[r²SCAN] WCrSi2C4 (P3m1), on the lattice of WMoSi2C4: mean nearest-neighbour (NN) spacing = 1.935 Å, mean distance between the chromium site and the 4 closest atoms = 1.988 Å
[r²SCAN+rVV10] CuInGa4Te8 (P-42m): formation energy per atom = -0.36 eV per atom
[r²SCAN] manganese germanium nitride (MnGeN2) (No. 194): N(E) within ~0.2 eV of EF = 0.268 states/eV per atom, spin polarisation in the vicinity of the Fermi level = 4.74 %, GH = 121.8 GPa, E_VRH = 301.8 GPa, elastic tensor component C11 = 293.0 GPa, elastic tensor component C12 = 96.92 GPa
[r²SCAN] Zn5S2Te3 (R3m): formation energy per atom = -0.66 eV per atom
[LDA] TiMo (No. 74): N(E) within ~0.2 eV of EF = 1.250 states/eV per atom, mean Fermi velocity ⟨vF⟩ = 3.214 10⁵ m/s
[DSH] CaHfF6 (No. 12): computed Eg (direct) = 14.06 eV
[r²SCAN] Pb3SnSe2S2 (No. 12): formation energy per atom = -0.61 eV per atom
[HSE06] RbNaCdF6 (No. 149), +4.5% shear strain between [11-20] and [0001] (remark: doubtful: the cells may differ in a second way, such as a distortion that only some of them made, so their differences needn't come from the stated change): strain energy = -12.50 meV/atom, shearing stress = 0.268 GPa
[optB88-vdW] BaPdZn2 (R-3m): N(E) within ~0.2 eV of EF = 0.599 states/eV per atom, mean Fermi velocity ⟨vF⟩ = 5.010 10⁵ m/s, GH = 20.46 GPa, E_VRH = 54.82 GPa, elastic tensor component C11 = 104.6 GPa, elastic tensor component C12 = 50.22 GPa
[Vashishta (force field)] 6H-carborundum (No. 186), +1% biaxial strain in the (11-20) plane: volume per atom = 10.4 Å^3/atom; vs measured: unstrained SiC (6-layer polytype, P63mc): volume = 10.36 Å³/atom (diffraction)
[HSE06] ZrNbRuC (No. 186): volume per atom = 14.4 Å^3/atom
[PET-OMat-S (machine-learned potential)] HfPtNiZn (No. 216), -1% biaxial strain in the (111) plane (remark: without LO-TO splitting): highest-frequency Γ mode without LO–TO splitting = 172 cm^-1
[MACE-MPA-0+D3(BJ) (machine-learned potential)] In2Al5P3As4 (R3m), -4.5% uniaxial strain along [0001], other dimensions held: strain energy = 22.39 meV/atom, applied uniaxial stress (σ > 0 for tension) = -6.955 GPa
[TM] Sn2Ge3SeTe4 (R3m), -1.6% biaxial strain in the (11-20) plane: computed E_gap = 0.18 eV
[r²SCAN] RbCaH2F (No. 123), +0.8% uniaxial strain along [100]: minimum optical phonon frequency ω_min at the Γ point (imaginary modes negative) = 68.86 cm^-1, mean high-frequency relative permittivity = 2.639, polarization-averaged long-wavelength refractive index = 1.624
[PET-MAD-S 1.6 (machine-learned potential)] RbKInF5 (Pmmm) (remark: without LO-TO splitting): highest-frequency Γ mode without LO–TO splitting = 570 cm^-1
[SevenNet-0 (machine-learned potential)] Ti2ZnSi (P4/mmm): incompressibility = 127 GPa
[r²SCAN] Mg2Cd2HgTe5 (R3m): unit-cell parameter a = 4.620 Å, unit-cell parameter c = 56.34 Å, ρ_calc = 5.320 g/cm^3, mean nearest-neighbour (NN) spacing = 2.817 Å
[PBEsol+D3] wurtzite cadmium(II) sulfide (No. 186): volume per atom = 24.2 Å^3/atom; vs measured: volume = 25.12 Å³/atom (diffraction)
[r²SCAN] Fe2Ga2Ge (No. 164) (remark: not the ground state): formation energy per atom = 0.00 eV per atom
[evGW@r²SCAN] Zn2Mg2SeTe3 (No. 160): computed Eg (direct) = 3.095 eV
[MACE-MPA-0 (machine-learned potential)] Ga3Al2P3As2 (No. 44): incompressibility = 83 GPa
[r²SCAN] beta-NiMn, +4.5% uniaxial strain along [001]: ρ_calc = 7.578 g/cm^3, mean nearest-neighbour (NN) spacing = 2.531 Å, shortest Ni–X distance (X in the first shell) = 2.531 Å, maximum first-shell bond length around nickel = 2.531 Å, average transverse strain = -2.297 %
[PBEsol] Mn4Rh4Bi3Sb (P-43m): formation energy per atom = 0.02 eV per atom